First-principles data

HSE06 predicts that Au4Sc4TeSe7 (Pm) (on the lattice of Au4In4TeSe7) (remark: doubtful: a control may not isolate what it is meant to, or may not be quite as described) has a calculated direct band gap of 1.880 eV.
As measured, unstrained Mg2SiO4 (forsterite, Pnma) has a band gap of 8.7 eV (300 K, normal-incidence specular reflectance). M06-2X predicts that wadsleyite (Mg2SiO4) (Imma) (+3.6% biaxial strain in the (001) plane, other dimensions held) has a calculated direct band gap of 9.336 eV.
DD-r²SCANH predicts that Cs2ScAgF6 (Fm-3m) has a calculated direct band gap of 8.337 eV.
B3LYP gives Mg4CdHgS6 (P1) a calculated direct band gap of 3.366 eV.
SCAN predicts that MgIn2Se2Te2 (C2) has a calculated direct band gap of 1.456 eV.
HSE06 predicts that sodium hexafluorotantalate (Fm-3m) (+2% biaxial strain parallel to (111)) has a calculated direct band gap of 8.587 eV, a strain energy of 0.658 meV/atom and a half-trace of the in-plane stress tensor (compression negative) of 0.436 GPa.
HSE06 predicts that Cd4MgHgSe4Te2 (Pmm2) (3 GPa) has a calculated direct band gap of 1.264 eV.
DD-r²SCANH gives Rb2TaNbO6 (Imm2) a calculated direct band gap of 4.474 eV.
PBEsol predicts that K5PdAgO2 (P4/mmm) (under uniaxial strain of +2% in the [001] direction) (remark: doubtful: the gap is so narrow that the bands may be crossed or inverted) has a calculated direct band gap of 0.081 eV.
DD-r²SCANH predicts that HfZrMo4O16 (C2/m) (+3% uniaxial strain along [100]) has a calculated direct band gap of 5.480 eV.
HSE06 predicts that CaBiPO6 (P312) has a calculated direct band gap of 3.447 eV and a hole effective mass m_h* harmonically averaged over directions of 4.673 m_e.
When GaSe (P63mc) is measured, the band gap is 2.3 eV (film, 3 layers, 77 K, scanning tunnelling spectroscopy). HSE06+D3 predicts that delta-GaSe (P63mc) (-1.2% uniaxial strain along [1-100]) has a calculated direct band gap of 2.038 eV, a strain energy of 0.752 meV/atom and a uniaxial stress (tension positive) of -1.136 GPa.
HSE06 gives Ba2Bi2O5 (P21/c) (under uniaxial strain of -0.75% in the [010] direction) a calculated direct band gap of 3.016 eV.
WC gives TlAuS2 (Cmcm) a calculated direct band gap of 0.945 eV.
rev-vdW-DF2 predicts that InSnS3 (C2/m) has a calculated direct band gap of 0.753 eV.
In experiments on Li3VO4 (Pmn21), the optical gap is 3.87 eV (single crystal, UV-visible transmission edge). DD-RSH-CAM predicts that Li3VO4 (I-43m) has a calculated direct band gap of 5.831 eV.
WC predicts that HgMg3STe3 (R3m) has a calculated direct band gap of 0.679 eV.
HSE06 predicts that In6AsP5 (P31m) ([11-20]–[1-100] shear strain: +4.5%) has a calculated direct band gap of 1.135 eV, a strain energy of 5.621 meV/atom and a τ of 1.534 GPa.
HSE06 gives Cs2ScI5 (P4/mmm) (under uniaxial strain of -0.75% in the [001] direction) a calculated direct band gap of 3.147 eV, a strain energy of 0.270 meV/atom and a uniaxial stress (tension positive) of -0.220 GPa.
PBEsol gives ordered Si0.4Ge0.6 (R3m) (3 GPa) a calculated direct band gap of 0.792 eV.
HSE06 predicts that Cd6S2SeTe3 (P3m1) has a calculated direct band gap of 0.884 eV.
GW (G₀W₀@r²SCAN) predicts that Mg2Zn3S5 (Imm2) has a calculated direct band gap of 4.029 eV.
HSE06@PBE gives LiInC (P63/mmc) a calculated direct band gap of 0.901 eV.
HSE06 predicts that LuTaN2O (P21/c) (on the lattice of LaTaN2O) has a calculated direct band gap of 2.952 eV.
HSE06+D3 gives In3GaTeSe2S (P2/m) a calculated direct band gap of 1.190 eV.
When Kr (solid, Fm-3m) is measured, the band gap is 11.61 eV. HSE06+D3 gives krypton (Fm-3m) a calculated direct band gap of 8.644 eV.
HSE06+D3(BJ) predicts that C14H8ClNO2 (P212121) (at 1.5 GPa) (remark: doubtful: the cell isn't fully relaxed) has a calculated direct band gap of 2.755 eV.
In experiments on C24H16 (P21), the optical gap is 2.21 eV (film, UV-vis absorption onset). r²SCAN+D3(BJ) predicts that C24H16 (P21) (remark: doubtful: the cell isn't fully relaxed) has a calculated direct band gap of 1.176 eV.
TASK predicts that Fr2NaLiSe2 (P-4m2) (+3% uniaxial strain along [100], other dimensions held) has a calculated direct band gap of 4.195 eV.
HSE06 gives Ca2H3Br (P-3m1) (under uniaxial strain of +0.8% in the [0001] direction) a calculated direct band gap of 2.878 eV, a strain energy of 0.189 meV/atom and a uniaxial stress (tension positive) of 0.630 GPa.
TASK predicts that ordered Mg0.5Zn0.5Se (R3m) has a calculated direct band gap of 3.258 eV.
BLYP predicts that Mg4CdSnS6 (P2/m) has a calculated direct band gap of 1.961 eV.